Calculated properties

[PBEsol+D3] zinc blende ZnS in F-43m, under biaxial strain of -0.5% in the (111) plane: average volume per atom = 18.6 A^3/atom; vs expt.: unstrained ZnS (F-43m): volume 19.78 Å³/atom (diffraction)
[r2SCAN+D4] Rb3TeO3F3 in R3: average volume per atom = 18.8 A^3/atom